Simulation summary

- Mo1 P5 Ta2 Ti2 in P6̄m2, no. 187: PET-OMat-S (machine-learned potential) volume 15.4 Å³ per atom
- Ag2 Ga2 S3 Te1 in C2, no. 5, under biaxial strain of -0.75% in the (010) plane: DFT-r2SCAN volume 23.4 Å³ per atom
- Cr1 Nb5 in Cmmm, no. 65, under biaxial strain of -3.6% in the (010) plane: DFT-r2SCAN volume 16.7 Å³ per atom
- SrHgSn in P63mc: DFT-HSE06 volume 29.1 Å³ per atom
- Al2 As2 Ga1 P1 in Imm2, no. 44: TM volume 21.7 Å³ per atom
- cubic AlAs: MACE-MPA-0 (machine-learned potential) volume 23.4 Å³ per atom [lab value: volume = 22.67 Å³/atom (diffraction)]
- Bi1 I6 In1 Rb2 in R3, no. 146: PET-OMAD-S (machine-learned potential) volume 46.4 Å³ per atom
- N6 Zn1 in C2, no. 5, under biaxial strain of -0.8% in the (001) plane: PET-OMat-S (machine-learned potential) volume 15.3 Å³ per atom
- V5RuSi2 in P-4m2: DFT-PBEsol volume 12.5 Å³ per atom
- Ba1 Br1 Cl1 H1 in Pm, no. 6, under biaxial strain of -1% in the (001) plane: WC volume 25.3 Å³ per atom
- Ga4AlAs4N in P1: DFT-r2SCAN volume 19.8 Å³ per atom
- NiAuSn2 in P-3m1: DFT (LDA) volume 18.8 Å³ per atom